{"formula": "AgCuMgSnTe₄", "sg": "I4̄, #82", "case": "-1% uniaxial strain along [001]", "xc": "DFT-LDA", "E(ε) − E(0) [meV atom⁻¹]": 0.279, "uniaxial stress (tension positive) [GPa]": -0.291}
{"formula": "Mg2Cd3S3Te2", "sg": "R3m", "xc": "revM06", "calculated energy gap [eV]": 2.4}
{"formula": "Pb₃ZrTi₂O₉", "sg": "P4mm, #99", "xc": "GGA-PBEsol", "remark": "doubtful: it relaxed to a cell whose proportions differ from the given one's by over 8%", "average electron effective mass [mₑ]": 0.82}
{"formula": "LaSc₂NO₂", "sg": "P3̄m1, #164", "xc": "MACE-MPA-0 (machine-learned potential)", "compression modulus [GPa]": 169}
{"formula": "Sn₃TaSe₆Te₂", "sg": "P2/m, #10", "xc": "rev-vdW-DF2", "remark": "doubtful: it includes the strain energy of another functional's geometry", "formation enthalpy [eV per atom]": -0.4}
{"formula": "MnGa₂S₂O₂", "sg": "C2, #5", "xc": "HSE", "remark": "not the ground state", "ρ [g/cc]": 3.980, "average nearest-neighbor distance [angstrom]": 2.004, "unit cell dimension a [angstrom]": 7.019, "lattice constant b [angstrom]": 9.157, "c-axis lattice parameter [angstrom]": 4.912, "conventional unit-cell parameter β [deg]": 129.8}
{"formula": "GaAlTeS", "sg": "P3m1", "case": "-1.6% biaxial strain in the (0001) plane", "xc": "HSE06+D3(BJ)", "calculated energy gap [eV]": 1.3}
{"formula": "Ba₂Cu₂Cd₂S₅", "sg": "C2/m, #12", "case": "+2% uniaxial strain along [001], other dimensions held", "xc": "HSE", "calculated energy gap [eV]": 2.1, "observed": "unstrained Ba2Cu2Cd2S5 (C2/m): band gap 2.21 eV (UV-vis diffuse reflectance)"}
{"formula": "Ni₆Ga₄AlSi", "sg": "I4/mmm, #139", "xc": "MACE-MPA-0 (machine-learned potential)", "V/N [Å³/atom]": 12}
{"formula": "Ag2ZnSiTe4", "sg": "I-42m", "xc": "LDA+U", "remark": "doubtful: the gap is so narrow that the bands may be crossed or inverted", "calculated minimum vertical band gap [eV]": 0.017}
{"formula": "Cs2NaAlBr6", "sg": "Fm-3m", "xc": "HSE", "compression modulus [GPa]": 17}
{"formula": "ordered Mg₀.₂₅Hg₀.₅Zn₀.₂₅Se", "sg": "R3m, #160", "case": "+1.6% uniaxial strain along [0001]", "xc": "rVV10", "E(ε) − E(0) [meV atom⁻¹]": 1.251, "uniaxial stress (tension positive) [GPa]": 0.892}